Rh3 V2 (space group Immm), at 4 GPa; r²SCAN; lowest optical phonon at the zone centre (negative if imaginary): 95.52 cm⁻¹
Co1 I1 Te1 (space group Pmmn); r2SCAN+rVV10; longest distance from Co to its first shell of neighbours: 2.590 Å
F6 Li1 Mo1 Rb2 (space group Fm-3m), on the lattice of K2LiMoF6; HISS; lowest optical phonon at the zone centre (negative if imaginary): 105.7 cm⁻¹
ordered K0.5Na0.5MgSn2O5F (space group C2/m); r2SCAN+rVV10; mean electron mass: 0.42 electron masses
r-BN, -0.75% biaxial strain in the (0001) plane; GFN1-xTB (tight binding); volume: 9.1 Å³ per atom [measured: unstrained BN (F-43m): volume 5.91 Å³/atom (diffraction)]
In1 K1 S1 (space group Cmcm); HISS; volume: 29.4 Å³ per atom
Nb2 O8 Sr1 Ti1 (space group C2/m); mBEEF; volume: 16.0 Å³ per atom
GaAl4NAs4 (space group Imm2), at 6 GPa; PET-OMAD-S (machine-learned potential); volume: 18.7 Å³ per atom
ordered CdSi0.5Ge0.5N2 (space group I-4); HSE06; energy of formation: -0.29 eV per atom
ordered Hf0.5Zr0.5O2 (space group Cmmm); r2SCAN-L; calculated band gap: 3.78 eV
Ni2Co3Pd (space group P-6m2), -0.5% biaxial strain in the (11-20) plane; r²SCAN; calculated band gap: 0.00 eV
Ga1 O5 Sr1 Ta1 (space group C2/c); SevenNet-l3i5 (machine-learned potential); volume: 14.1 Å³ per atom
Al4 Cu1 In1 Y1 (space group P4/mmm); SevenNet-l3i5 (machine-learned potential); lowest optical phonon at the zone centre (negative if imaginary): 19.37 cm⁻¹
Ag2 K1 Sb1 Se4 (space group I-42m), -0.5% biaxial strain in the (100) plane; HISS; calculated smallest direct gap: 2.202 eV; energy relative to the unstrained cell: 0.118 meV/atom; mean in-plane stress, positive in tension: -0.128 GPa
Pt2RhAl (space group P4/mmm); HSE06; volume: 14.2 Å³ per atom
WRu3 (space group Pm-3m); SCAN; volume: 13.9 Å³ per atom
LiNbO3-type ZnTiO3 (space group R3c), +1.5% biaxial strain in the (0001) plane; rigid-ion Morse (force field); energy relative to the unstrained cell: 5.556 meV/atom; mean in-plane stress, positive in tension: 5.762 GPa
As1 Ca4 Cl1 Te2 (space group I4/mmm); PET-MAD-S 1.6 (machine-learned potential); shear modulus (Hill average): 23.44 GPa; Young's modulus (Hill average): 57.79 GPa; elastic constant C11: 89.59 GPa; elastic constant C12: 15.02 GPa; elastic constant C13: 17.68 GPa; elastic constant C33: 52.74 GPa
Ca1 N2 Si1 (space group I-42d); GW (G0W0 from HSE06); calculated band gap: 6.15 eV [measured: Ca1 N2 Si1 (Pbca): optical gap 4.5 eV (at an unstated temperature, by diffuse reflectance)]
Sc3Pt2Al (space group Immm), -1% biaxial strain in the (001) plane; MACE-MPA-0 (machine-learned potential) (remark: without LO-TO splitting); top optical phonon: 355 cm⁻¹
Pd2 Si1 (space group Fm-3m); PBEsol (remark: without LO-TO splitting); top optical phonon: 325 cm⁻¹
Ga2 O7 Si2 (space group C2/m); PBEsol; mean electron mass: 0.37 electron masses
Ag1 Sc1 Se1 Te1 (space group R-3m); LDA; calculated band gap: 0.92 eV
Ba1 Cu1 Ga1 Zn2 (space group Imm2); PBEsol; longitudinal speed of sound in a polycrystal: 3.270 km/s; transverse speed of sound in a polycrystal: 1.292 km/s; elastic Debye temperature: 159.6 K
Ba1 Cs1 Rb1 S4 Th1 (space group P2/m); PBEsol; calculated band gap: 2.14 eV
Rh1 V1 (space group Cmcm); r²SCAN; density of states within about 0.4 eV of the Fermi level: 0.875 states/eV per atom
Ag2 Cd1 S1 Sn1 Te3 (space group Cm), -1% uniaxial strain along [010]; PET-OMat-S (machine-learned potential) (remark: without LO-TO splitting); top optical phonon: 272 cm⁻¹
ZrGe (space group Cmcm), +3% biaxial strain in the (001) plane; r²SCAN; volume: 19.4 Å³ per atom
N2 Nb4 S1 Sn1 (space group P-6m2), on the lattice of Nb4B2SnS; PBEsol; density of states within about 0.2 eV of the Fermi level: 0.761 states/eV per atom
ordered AlP0.75Sb0.25 (space group R3m); SOGGA; density of states within about 0.2 eV of the Fermi level: 0.072 states/eV per atom
Ca1 Cd2 Cs2 S4 (space group C2/m); BLYP; mean electron mass: 0.29 electron masses
Ge1 Ru3 Si3 Zr2 (space group Amm2), on the lattice of Zr2Ru3PdSi3; HSE12; density of states within about 0.2 eV of the Fermi level: 0.305 states/eV per atom